DFT results

r²SCAN+rVV10+SOC predicts that a nanosheet of Br6Li2Th (P-31m, trigonal) (2-layer slab) has an electron affinity of 3.39 eV. HSEsol gives the Al3Ir2NiY3 (10-10) surface (P-62m, hexagonal) (film 12.0 angstroms in thickness) (remark: doubtful: it includes the strain energy of another functional's geometry) a surface energy of 1.75 J/m2. PBEsol gives Ni2PtZn3Zr3 (P31m, trigonal) a density of states within about 0.4 eV of the Fermi level of 0.713 states/eV per atom. HSE06+D3(BJ) predicts that MoSe8W2Zr (Pmm2, orthorhombic) has a density of states within about 0.4 eV of the Fermi level of 0.167 states/eV per atom. rVV10 gives the (100) surface of Rh2CoSb (I4/mmm) (7.9 Å film) a net moment of 0.51 μB/atom. r2SCAN gives IrO5Ti2 (C2/m, monoclinic) a net moment of 0.12 μB/atom. r2SCAN gives 3R beta-CCuNS a lattice constant a of 3.788 Å and a lattice constant c of 16.38 Å. When it is measured, a = 3.857, c = 16.449 Å (3-layer polytype, powder X-ray diffraction). HSE06+D3(BJ) predicts that Sb substituting for Mo (next to 3 S and 3 Se) in NbMo3S4Se4 (P-6m2) (8.33% Sb) has a density of states within about 0.4 eV of the Fermi level of 0.219 states/eV per atom.